DFT results

| Compound | Symmetry | Case | observed | Method | Remark | Work function Φ [eV] |
|---|---|---|---|---|---|---|
| NiSi2 | Fm-3m | (110) surface, 9.5 Å film | NiSi2 (Fm-3m): work function 5.03 eV | DFT-PBEsol | - | 4.83 |
| graphite (carbon) | P63/mmc | two-dimensional (2D) nanosheet, thickness 1 layer | C (P63/mmc): work function 4.8 eV (film, 7 layers, Kelvin probe force microscopy in ultra-high vacuum) | DFT (LDA) | doubtful | 4.55 |
| SrCa (110) surface | P4/mmm | 11.5 Å thick layer | - | r2SCAN+D4 | - | 2.56 |
| tetragonal tungsten silicide (100) surface | I4/mmm | 8.1 Å thick layer | WSi2 (I4/mmm): work function 4.7 eV (approximate mid-value of reported values) | DFT-PBE | - | 4.98 |
| NaAlGe (100) surface | P4/nmm | 6.2 Å thick layer | - | DFT-PBE | - | 3.67 |
| 4H-Cu | P63/mmc | (0001) surface, 10.4 Å film | Cu (Fm-3m): work function 4.59 eV | PBEsol+D3(BJ) | doubtful: the k-mesh, or the interpolation on it, may be too coarse | 5.03 |
| Ni2TlS2 (101) surface | I4/mmm | 7.1 Å thick layer | - | DFT (r2SCAN) | - | 4.90 |
| titanium(IV) selenide | - | two-dimensional (2D) nanosheet | - | RPBE | - | 5.26 |
| CoPtSi2 | - | (010) surface slab, ca. 12 Å thick, in the ordered crystal's own setting, outermost Pt sites occupied by Pd | - | DFT (r2SCAN) | - | 4.34 |
| fcc nickel (111) surface | - | 9.9 Å thick layer | work function 5.22 eV (fcc, single crystal, (111) face, thermionic emission) | DFT (LDA) | - | 5.50 |
| CaAg (001) surface | Cmcm | 9.1 Å thick layer | - | DFT (r2SCAN) | - | 3.12 |
| TaNbP2 (010) surface | Cm | 6.6 Å thick layer | - | DFT-PBEsol | - | 4.81 |
| NiAs-type platinum monobismuthide (11-20) surface | - | 8.7 Å thick layer | - | DFT-PBEsol | - | 4.32 |
| TiIrO4 (010) surface | Cmmm | 9.7 Å thick layer | - | RPBE | - | 5.73 |
| ZrWC (11-20) surface | P3m1 | 6.2 Å thick layer | - | DFT-PBEsol | - | 3.30 |
| Hf2Ti2CN (010) surface | Cmmm | 3.8 Å thick layer | - | rev-vdW-DF2 | - | 3.77 |
| AgCuAl (010) surface | Imm2 | 6.3 Å thick layer | - | DFT-PBE | - | 3.82 |
| HfTiN (100) surface | Cmmm | 13.9 Å thick layer | - | DFT-PBEsol | - | 3.61 |
| CoCu2 (0001) surface | P-3m1 | 6.3 Å thick layer | - | DFT-PBE | - | 4.89 |
| ZrWN2 (11-20) surface | P-6m2 | 3.6 Å thick layer | - | DFT-PBE | - | 3.13 |
| Ta2PdS6 | C2/m | two-dimensional (2D) nanosheet, thickness 1 layer | - | DFT (LDA) | - | 5.81 |
| CsCl-type CoFe (110) surface | - | 16.1 Å thick layer | - | DFT (r2SCAN) | - | 4.89 |
| TaNb3N4 (11-20) surface | P-6m2 | 4.4 Å thick layer | - | DFT-PBEsol | - | 4.09 |
| Ta2CS | - | (11-20) surface slab, roughly 8 angstroms thick, using the ordered phase's crystallographic axes | - | r2SCAN+SOC | - | 4.03 |
| pyrite-type palladium diselenide (001) surface | - | 12.5 Å thick layer | PdSe2 (puckered pentagonal layered, Pbca): work function 4.88 eV (film, 20 layers, Kelvin probe force microscopy) | optB86b-vdW | - | 5.07 |
| MoSSe | - | Cl substitutional on Se (Cl_Se) in a sheet, doped with 25% chlorine | - | DFT (r2SCAN) | doubtful | 4.16 |
| breithauptite (NiSb) | P63/mmc | (10-10) surface, 10.3 Å film | - | DFT-PBE | - | 4.46 |
| NiAs-type IrSn (11-20) surface | P63/mmc | 6.1 Å thick layer | - | DFT-PBE | - | 4.68 |
| Pb3C2Ge (11-20) surface | P3m1 | 3.9 Å thick layer | - | WC | doubtful | 4.24 |
| HfTiVN3 (010) surface | Imm2 | 6.5 Å thick layer | - | DFT (r2SCAN) | doubtful | 2.76 |
| Ge4Se3S | - | Sb substitutional on S (Sb_S) in a sheet, substitution level 1/4 | - | revPBE | - | 4.51 |
| VWSi4 | Cmmm | (010) surface, 3.9 Å film | - | DFT (r2SCAN) | - | 4.46 |